PBEsol gives monoclinic VTa3Ti2C4 (C2) (remark: doubtful: it relaxed to a cell whose proportions differ from the given one's by over 8%) a volume of 12 Å³ per atom.

LDA predicts that YAuCuSi2 (I-4m2) has a volume of 16 Å³ per atom.

r2SCAN predicts that monoclinic GaIn2NaI4 (P2/m) (+1.5% uniaxial strain parallel to [001]) has a volume of 39 Å³ per atom.

PBEsol gives tetragonal RhNiRu (I4mm) a volume of 13 Å³ per atom.

PET-OMat-S (machine-learned potential) gives rhombohedral SnHgS2 (R-3m) a volume of 23 Å³ per atom.

When LaAg (Pm-3m) is measured, the volume is 26.58 Å³/atom (diffraction). MACE-MPA-0 (machine-learned potential) gives CsCl-type LaAg (Pm-3m) a volume of 28 Å³ per atom.

r2SCAN predicts that triclinic InAuTe2 (P1) (-1.6% equibiaxial strain in (001)) has a volume of 32 Å³ per atom.

HSE06 gives rhombohedral SnPd2Au2Sb (R3m) a volume of 21 Å³ per atom.

r2SCAN predicts that trigonal Al4YMg (P-3m1) has a volume of 19 Å³ per atom.

In the lab, unstrained CoTa2 (I4/mcm) shows a volume of 15.49 Å³/atom (diffraction). r2SCAN+SOC gives tetragonal CoTa2 (I4/mcm) (-1% equibiaxial strain in (110)) a volume of 15 Å³ per atom.

HSE06 gives cubic AlCuNiZr (F-43m) (-0.75% equibiaxial strain in (001)) a volume of 14 Å³ per atom.

rVV10 gives VTiS3Se (P3m1) a volume of 19 Å³ per atom.

When AlCu (C2/m) is measured, the volume is 14.03 Å³/atom (diffraction). r2SCAN+SOC gives orthorhombic AlCu (Cmme) a volume of 13 Å³ per atom.

LDA predicts that Ca6Te2Se3 (C2/m) has a volume of 29 Å³ per atom.

PBEsol predicts that triclinic Cs2H2TeSe (P1) has a volume of 35 Å³ per atom.

SevenNet-l3i5 (machine-learned potential) predicts that tetragonal TaP (I41md) has a volume of 16 Å³ per atom.

HSE06+D3(BJ) predicts that hexagonal Sb2Te (P-3m1) (+3% equibiaxial strain in (0001)) has a volume of 30 Å³ per atom.

PBEsol gives hexagonal Sc2AsSe (P63/mmc) a volume of 20 Å³ per atom.

HSE06 gives Fe3Zn (Pm-3m) a volume of 13 Å³ per atom.

r2SCAN gives rhombohedral GaCu3Sc2 (R-3m) a volume of 15 Å³ per atom.

PBEsol gives rhombohedral PbCaNa2Cl6 (R3) a volume of 27 Å³ per atom.

As measured, BiSbO4 (C2/c) has a volume of 12.86 Å³/atom (293 K, diffraction). LDA predicts that tetragonal BiSbO4 (I41/a) has a volume of 13 Å³ per atom.

OFR2 predicts that orthorhombic CoScC2 (Amm2) has a volume of 10 Å³ per atom.

TM predicts that Pt2Fe7 (P-31m) (remark: doubtful: the cells may be in different spin or electronic states, so their differences needn't come from the stated change) has a volume of 13 Å³ per atom.